Li4Sr3Si2N6 (C2/m) | DFT-r2SCAN (remark: without LO-TO splitting) | top zone-centre optical mode 850 1/cm
LaPdSb (P63/mmc) | r2SCAN+rVV10 (remark: has imaginary modes; without LO-TO splitting) | top zone-centre optical mode 187 1/cm
YPSe2S2 (P-1) | r2SCAN+rVV10 (remark: without LO-TO splitting) | top zone-centre optical mode 589 1/cm
Ca2Pt3Al9 (Cmcm) | DFT-r2SCAN (remark: without LO-TO splitting) | top zone-centre optical mode 409 1/cm
Sr2GeS4 (Ama2) | r2SCAN+rVV10 (remark: without LO-TO splitting) | top zone-centre optical mode 397 1/cm
Mg2NiO3 (Immm) | PBEsol+U (remark: without LO-TO splitting) | top zone-centre optical mode 502 1/cm
Ba3IrO6 (C2/m) | PBEsol+U (remark: without LO-TO splitting) | top zone-centre optical mode 710 1/cm
Sr2Nb5O9 (P4/mmm) | DFT-r2SCAN (remark: has imaginary modes; without LO-TO splitting) | top zone-centre optical mode 703 1/cm
Sr2Zn(OH)6 (P21/c) | DFT-r2SCAN (remark: without LO-TO splitting) | top zone-centre optical mode 3671 1/cm
BTe (R-3m) | r2SCAN+rVV10 (remark: without LO-TO splitting) | top zone-centre optical mode 1000 1/cm
Tl2Sn2S5 (C2/c) | r2SCAN+rVV10 (remark: without LO-TO splitting) | top zone-centre optical mode 350 1/cm
Fe(SCN)2 (C2/m) | r2SCAN+rVV10 (remark: without LO-TO splitting) | top zone-centre optical mode 2152 1/cm
β-La2WO6 | DFT-r2SCAN (remark: without LO-TO splitting) | top zone-centre optical mode 872 1/cm
FeSb3(PO4)6 (R3) | r2SCAN+U (remark: without LO-TO splitting) | top zone-centre optical mode 1281 1/cm
Pb5Zr4TiO15 (Cm) | DFT-r2SCAN (remark: without LO-TO splitting) | top zone-centre optical mode 736 1/cm
Si2(CN2)N2 (Aea2) | DFT-r2SCAN (remark: without LO-TO splitting) | top zone-centre optical mode 2333 1/cm
CoCrTeO6 (P-31c) | r2SCAN+U (remark: has imaginary modes; without LO-TO splitting) | top zone-centre optical mode 676 1/cm
CaFe2Si2 (I4/mmm) | DFT-r2SCAN (remark: without LO-TO splitting) | top zone-centre optical mode 364 1/cm
GeNb2O6 (Cc) | DFT-r2SCAN (remark: without LO-TO splitting) | top zone-centre optical mode 910 1/cm
Mg2SeS (I-42d) | DFT-r2SCAN (remark: without LO-TO splitting) | top zone-centre optical mode 335 1/cm
C4H4CoN2O6V2 (C2/c) | r2SCAN+rVV10 (remark: without LO-TO splitting) | top zone-centre optical mode 3213 1/cm
Ba2Ti3S8 (C2/m) | r2SCAN+rVV10 (remark: without LO-TO splitting) | top zone-centre optical mode 365 1/cm
Sb2Te3 (P-3m1) | r2SCAN+rVV10 (remark: without LO-TO splitting) | top zone-centre optical mode 175 1/cm; vs measured: Sb2Te3 (rhombohedral, R-3m): highest zone-centre phonon = 165 cm⁻¹ (Raman spectroscopy)
MgCd2ZnSe4 (I-4) | r2SCAN+rVV10 (remark: without LO-TO splitting) | top zone-centre optical mode 296 1/cm
HI (C2/c) | r2SCAN+rVV10 (remark: without LO-TO splitting) | top zone-centre optical mode 2044 1/cm
La3AlO6 (Cmc21) | DFT-r2SCAN (remark: without LO-TO splitting) | top zone-centre optical mode 717 1/cm
Ba2InTeS5 (Cmc21) | r2SCAN+rVV10 (remark: has imaginary modes; without LO-TO splitting) | top zone-centre optical mode 334 1/cm
HfTiO4 (Cmmm) | DFT-r2SCAN (remark: has imaginary modes; without LO-TO splitting) | top zone-centre optical mode 809 1/cm
AgBiP2S6 (P-1) | r2SCAN+rVV10 (remark: without LO-TO splitting) | top zone-centre optical mode 595 1/cm
LaAgMo2O8 (I-4) | DFT-r2SCAN (remark: without LO-TO splitting) | top zone-centre optical mode 893 1/cm
BaNi2P4 (Immm) | DFT-r2SCAN (remark: without LO-TO splitting) | top zone-centre optical mode 457 1/cm
struvite-type RbMgPO4·6H2O | r2SCAN+rVV10 (remark: has imaginary modes; without LO-TO splitting) | top zone-centre optical mode 3538 1/cm